Calculated properties

Stillinger-Weber (force field) gives Zn4TeSSe2 (P3m1) (2 + 2 superlattice) a volume of 24 Å³/atom. r2SCAN gives Ga3AlP2SbAs (Cm) (3 + 3 superlattice) a volume of 23 Å³/atom. PBEsol gives InGaAl2P4 (R3m) (2 + 2 superlattice) a volume of 22 Å³/atom. AM05 gives ZrTaN2 (C2/m) a volume of 11 Å³/atom. LDA predicts that SiGeO4 (Pmma) (2 + 2 superlattice) has a volume of 19 Å³/atom. PBE predicts that Cd2BiCl (cadmium bismuth chloride) (P-6m2) has a volume of 33 Å³/atom. MACE-MPA-0 (machine-learned potential) predicts that La2SbO2 (I4/mmm) has a volume of 23 Å³/atom. PBEsol predicts that BaSrZrSnO6 (P4/mmm) (2 + 2 superlattice) has a volume of 14 Å³/atom. PET-OMat-S (machine-learned potential) predicts that YAl2SiGe (P3m1) (3 + 3 superlattice) has a volume of 21 Å³/atom. PET-OMat-S (machine-learned potential) gives BaSrMo2O6 (P4/mmm) a volume of 14 Å³/atom. SevenNet-l3i5 (machine-learned potential) predicts that HfZrSiGeO8 (I-4) (1 + 1 superlattice) has a volume of 10 Å³/atom. r2SCAN predicts that PtAu (P4/mmm) (1 + 1 superlattice) has a volume of 16 Å³/atom. PBEsol gives SnGeSi6 (P3m1) (3 + 3 superlattice) a volume of 22 Å³/atom. PBE predicts that CrFeCN (P3m1) (1 + 1 superlattice) has a volume of 10 Å³/atom. PBEsol gives alpha-Zr a volume of 22 Å³/atom. As measured, it has a volume of 23.28 Å³/atom (diffraction). EAM (force field) predicts that Pt (I4/mmm) has a volume of 16 Å³/atom. Measurements on Pt (Fm-3m) find a volume of 15.08 Å³/atom (diffraction).